YOs3AlSi in P6_3/mmc, hexagonal; PBE; density of states N(E) averaged over approximately E_F ± 0.4 eV 0.946 states/eV per atom
CaMgF4 in Cmmm, orthorhombic, +3.6% uniaxial strain along [100]; MACE-MPA-0 (machine-learned potential); volume per atom 14.2 Å³/atom
ReSSe, 2D slab; PBEsol; density of states N(E) averaged over approximately E_F ± 0.2 eV 0.525 states/eV per atom; mean 2D Young's modulus 131.0 N/m
carbon, 2D slab, +2% uniaxial strain in its plane, at right angles to a shortest lattice vector; LAK (remark: without LO-TO splitting); highest Γ-point phonon frequency 1569 cm^-1
HfZrSe4 in P-3m1, trigonal, +3.6% shear strain between [1-100] and [11-20]; PBE+D3(BJ) (remark: without LO-TO splitting); highest Γ-point phonon frequency 259 cm^-1
Ba3Y2S6 in I4/mmm, +1.12% shear strain between [100] and [001]; PBEsol; average nearest-neighbor distance ⟨d_NN⟩ 2.707 Å; shortest center-to-vertex distance in the S coordination polyhedron 2.506 Å; distance from sulfur to the furthest atom in its first coordination sphere 2.614 Å
CuGaW2O8 in P2; PBEsol; E_f -1.91 eV/atom
Cd3Zn3Ga2 in Amm2, orthorhombic; PBEsol; cell parameter a 5.169 Å; b lattice parameter 5.802 Å; cell length c 9.612 Å; ρ 7.752 g cm⁻³; average nearest-neighbor distance ⟨d_NN⟩ 2.761 Å
InB2AsBi2 in Cm; PET-OMAD-S (machine-learned potential); Voigt–Reuss–Hill shear modulus 32.22 GPa; E_Hill 83.53 GPa; VRH Poisson's ratio 0.296; speed of sound (longitudinal, polycrystalline) 3.749 km/s; v_t (polycrystal) 2.017 km/s; θ_D^el 239.3 K
tantalum digermanide in I4/mmm, tetragonal; LDA; density of states N(E) averaged over approximately E_F ± 0.2 eV 0.281 states/eV per atom; average v_F 7.775 10⁵ m/s
SnGeS2Se2 in P2/m, monoclinic; PBE+D3(BJ); cell parameter a 5.936 Å; b lattice parameter 3.637 Å; cell length c 6.299 Å; ρ 5.051 g cm⁻³; average nearest-neighbor distance ⟨d_NN⟩ 2.522 Å; conventional unit cell angle β 91.83 degrees
alpha-LiH2N, -4.5% biaxial strain in the (110) plane; PET-MAD-S 1.6 (machine-learned potential); volume per atom 7.3 Å³/atom [experiment: unstrained LiH2N (I-4): volume 8.15 Å³/atom (diffraction)]